DFT results

We ran PBEsol on orthorhombic InS (Pnnm) and found that its volume is 23.1 Å³/atom. Measurements on InS (Pnnm) find a volume of 23.29 Å³/atom (diffraction).

When SrCa3Pd4In2 (P1) is calculated with PBEsol, the volume is 23.0 Å³/atom.

We ran PBEsol on trigonal ordered Sc<sub>0.5</sub>Al<sub>0.5</sub>BN<sub>2</sub> (P3m1, #156) and found that its volume is 9.0 Å³/atom.

We ran CHGNet 0.3.0 (machine-learned potential) on hexagonal InS<sub>2</sub>Ta (P-6m2, #187) and found that its volume is 21.6 Å³/atom.